AsP (space group P21/m)
functional: HSE06+D3(BJ)
average DOS within approximately ±0.2 eV of the Fermi level: 0.046 states/eV per atom

MnAu5In intermetallic (space group P4/mmm), Ga(In), 1 in every 4 substituted
functional: PBEsol
average DOS within approximately ±0.4 eV of the Fermi level: 0.464 states/eV per atom
spin polarisation near the Fermi level: -27.07 %
total spin moment ms of the cell: 17.46 μ_B
largest local spin magnetic moment μ_spin: 4.147 μ_B

UHg2 intermetallic (space group P6/mmm), (10-10) facet, slab thickness = 8.8 Å
functional: r2SCAN
average DOS within approximately ±0.2 eV of the Fermi level: 0.842 states/eV per atom
spin polarisation near the Fermi level: 42.79 %
largest local spin magnetic moment μ_spin: 3.262 μ_B

molybdenum telluride (MoTe2) (space group P-6m2)
functional: rVV10
calculated largest energy gap near the Fermi level: 0.710 eV
calculated gap between the highest occupied and lowest unoccupied levels: 0.710 eV
lab value: MoTe2 (2H, P63/mmc): band gap 0.88 eV (300 K, infrared measurement at ambient conditions)

Ba2IrGa intermetallic (space group R3m)
functional: HSE12s
volume per atom: 38 Å^3/atom

Sr2SbBr, (001) film, about 10 Å thick ({100} on the underlying cubic axes), with As for the outermost Sb
functional: HISS
calculated band-gap energy: 1.9 eV

tungsten ruthenium silicide (WRu3Si2) (space group P4/mmm), N(i) (q = 0), 24 atoms per supercell
functional: r2SCAN
maximum host-atom displacement: 0.162 angstrom

Mn3Ga2Al2 (space group C2/m), (100) surface, 12.1 Å film
functional: PBEsol
average DOS within approximately ±0.2 eV of the Fermi level: 0.624 states/eV per atom
spin polarisation near the Fermi level: -10.35 %
largest local spin magnetic moment μ_spin: 3.046 μ_B

Ba4In2O (space group I41/amd), (001) surface, 15.2 Å film
functional: HSE06
remark: doubtful: it includes the strain energy of another functional's geometry
specific surface energy: 0.5 J/m2

GaAlAsSb (space group Pmc21), (010) facet, slab thickness = 14.4 Å
functional: HSE06
calculated direct band gap: 0.930 eV

Ba2BiTaO6 (space group R-3), Sb substituting for Bi, 1 in 4
functional: PBEsol
substitutional energy: 0.1 eV

zirconium niobium oxide (ZrNbO4) (space group C2/m), (001) facet, slab thickness = 19.2 Å
functional: r²SCAN-L
remark: doubtful: a missing or small moment may come from starting with too little spin, or none
work function φ: 2.5 eV

Mg2ZrPt3 intermetallic (space group P4/mmm), V(Pt) (q = 0) (next to 4 Mg, 4 Pt and 4 Zr), 24 atoms per supercell
functional: PBEsol
average DOS within approximately ±0.4 eV of the Fermi level: 0.519 states/eV per atom

V8Al4CN3 (space group P-3m1), Fe(Al) (site 2 of 2), with 25% iron
functional: PBEsol
average DOS within approximately ±0.4 eV of the Fermi level: 0.672 states/eV per atom
spin polarisation near the Fermi level: 0.06 %
total spin moment ms of the cell: 0.915 μ_B
largest local spin magnetic moment μ_spin: 1.238 μ_B

strontium hafnium vanadium oxide (SrHfV2O8) (space group P-1), Vac(V) (q = 0), 36 atoms per supercell
functional: MS0
total spin moment ms of the cell: 1 μ_B
largest local spin magnetic moment μ_spin: 0.361 μ_B

In4Ga3P3As4 (space group Cm), Ga(As) (q = 0) (site 1 of 4), 42-atom supercell, referenced to the pure elements
functional: vdW-DF-C09
remark: doubtful: it includes the strain energy of another functional's geometry
E_f: 1.8 eV

barium strontium niobium oxide (Ba3SrNb2O9) (space group P-3m1), Si(O) (6-fold site), 1 in every 18 substituted
functional: HSE06
calculated gap between the highest occupied and lowest unoccupied levels: 0.000 eV

InAl4N4Sb (space group I-4)
functional: TPSS
remark: doubtful
hole effective mass (harmonic mean over directions): 1.508 m_e

NaBaZrNbO6 (space group F-43m), O(i) (q = 0), 30 atoms per supercell
functional: HSE06
calculated largest energy gap near the Fermi level: 2.461 eV
calculated gap between the highest occupied and lowest unoccupied levels: 2.461 eV
total spin moment ms of the cell: 2 μ_B
largest local spin magnetic moment μ_spin: 1.289 μ_B

Hf2Sn2S5Se3 (space group Pm), Sn(S) (q = 0) (site 2 of 5), 24-atom supercell, referenced to the pure elements
functional: HSE06+D3(BJ)
remark: doubtful: it includes the strain energy of another functional's geometry
E_f: 4.4 eV

Cu2SiSeTe2 (space group Cmc21), (110) facet, slab thickness = 12.1 Å
functional: LAK
E_vac − E_CBM: 4.5 eV

güggenite (MgCu2O3), Fe(Mg), 1 in every 8 substituted
functional: r2SCAN
remark: doubtful: the cells may be in different spin or electronic states, so their differences needn't come from the stated change
average DOS within approximately ±0.4 eV of the Fermi level: 0.121 states/eV per atom

lead gold iodide (Pb2AuI7) (space group P-1), V(Pb) (q = 0), 30 atoms per supercell
functional: r2SCAN
avg. 1NN radial relaxation around the defect (+ outward, − inward): 0.058 angstrom
maximum host-atom displacement: 0.935 angstrom

CsRbScAgF6 (space group R3)
functional: LDA
volume per atom: 16 Å^3/atom